Simulation summary

compound; symmetry; case; theory; remark; result; measured
Pb31PtSe32; P4/mmm; -; HSEsol; -; "theoretical density 8.43 g cm⁻³; energy relative to the most stable decomposition products 34 meV atom⁻¹"; -
Cs2HgSiTe4; P-1; -; r²SCAN+rVV10; -; computed direct gap Eg^dir 1.53 eV; -
SrAg2GeSe4; I222, No. 23; -; r²SCAN+rVV10; -; bulk modulus K 45 GPa; -
Hf-Cu compound HfCu2; P6/mmm, No. 191; (0001) slab; DFT-r2SCAN; -; surface energy per unit area 1.97 J/m²; -
Ba6P2S3; P-3m1, No. 164; -; r²SCAN+rVV10; -; bulk modulus K 35 GPa; -
BaAg2GeS4; I-42m; -; r²SCAN+rVV10; -; "theoretical density 4.95 g cm⁻³; E_coh per atom 4.05 eV per atom"; density 4.93 g/cm³ (tetragonal, calculated from X-ray cell)
SrCaMn2O6 (strontium calcium manganese oxide); Pmn2_1, No. 31; -; DFT-HSE06; -; "computed direct gap Eg^dir 2.33 eV; theoretical density 5.27 g cm⁻³; energy relative to the most stable decomposition products 55 meV atom⁻¹"; -
Ti2TaC2Sb2; R-3m, No. 166; -; DFT-r2SCAN; -; formation enthalpy -0.69 eV per atom; -
MgCoCrO4 (magnesium cobalt chromium oxide); Imma, No. 74; -; DFT-HSE06; -; computed direct gap Eg^dir 3.61 eV; -
Zr-Cu-Ga compound ZrCuGa; F-43m, No. 216; neutral Cu-site vacancy, Cu-rich growth conditions; DFT-r2SCAN; -; energy of formation 1.36 eV; -
Zn2Te3O8; C2/c, No. 15; ion: Mn2+; a hybrid's calculation of manganese's light (HSE06 ΔSCF on r²SCAN+U's structure, scaled to measurement); -; Mn²⁺ emission energy 1.57 eV; -
Ir2Pt2Zn; R-3m; -; DFT (LDA); -; magnetic moment per atom 0.00 Bohr magnetons per atom; -
titanium dioxide (TiO2); P321, No. 150; -; DFT-PBEsol; -; "shear modulus 99 GPa; Young's modulus E 258 GPa"; "TiO2 (phase not stated): Young's modulus 283 GPa (298 K, isotropic average from single-crystal elastic constants); TiO2 (rutile, P42/mnm): shear modulus 110 GPa (298 K)"
La2Zn3Cl12 (lanthanum zinc chloride); C2/c, No. 15; -; r²SCAN+rVV10; -; formation enthalpy -2.05 eV per atom; -
KGeSi2As3; C2/m, No. 12; -; r²SCAN+rVV10; -; "theoretical density 3.61 g cm⁻³; E_coh per atom 3.67 eV per atom"; -
Ba2C3 (barium carbide); C2/m, No. 12; -; r²SCAN+rVV10; -; bulk modulus K 55 GPa; -
SnGe3O6; R3; -; DFT-r2SCAN; -; magnetic moment per atom 0.00 Bohr magnetons per atom; -
Sc7ZrV7O29(CO3); Cm, No. 8; (20-1) slab; DFT-r2SCAN; -; surface energy per unit area 0.60 J/m²; -
HfNi14Si; P4/mmm; (101) surface; DFT-r2SCAN; on the HfNi7 side of (101), with the saddle 0.65 eV below the gas; NH3 dissociation barrier starting from the gas-phase molecule at the r2SCAN level 0.00 eV; -
MnAlO3 (manganese aluminum oxide); P-1, No. 2; -; r²SCAN+U; -; magnetic moment per atom 0.00 Bohr magnetons per atom; -
Ni-Pd-In-Al compound NiPd7In2Al2; Pm, No. 6; (101) slab, spin-restricted; r²SCAN+rVV10; -; surface energy per unit area 1.79 J/m²; -
SrLaPTe; R3m; (11-20) surface; the study of adsorption in HSE06 (starting from r²SCAN's structures); at this coverage; hydrogen adsorption energy calculated with the HSE06 hybrid functional 0.36 eV; -
cubic barium zirconate; Pm-3m, No. 221; -; DFT-r2SCAN; -; formation enthalpy -3.60 eV per atom; formation enthalpy -1780 kJ/mol, or -3.689 eV/atom (298 K, Barin's thermochemical tables)
Cu3SCl2; Imm2, No. 44; -; DFT-r2SCAN; -; computed band gap Eg 0.00 eV; -